Computed values

Within r2SCAN+rVV10, F3InZn in Cmcm is found to have a theoretical energy band gap of 0.43 eV. Within HSE, Na2BaSnO4 in I-42m is found to have a theoretical energy band gap of 4.20 eV. KCdCl3 in Pnma was studied in HSE, where its theoretical energy band gap equals 5.07 eV. Rb2C3O3N3H in Cmcm was studied in HSE, where its theoretical energy band gap equals 6.02 eV. Experimentally, it has an optical gap of 4.96 eV (UV absorption cut-off edge). AsIrKO6 in P312 was studied in HSE, where its theoretical energy band gap equals 1.58 eV. O13P3W2 in P-1 was studied in HSE, where its theoretical energy band gap equals 0.97 eV. Within r²SCAN, Ni3AuP8 in R-3 is found to have a theoretical energy band gap of 0.00 eV. CrCmPoO6 in P-31c was studied in r²SCAN, where its theoretical energy band gap equals 0.54 eV.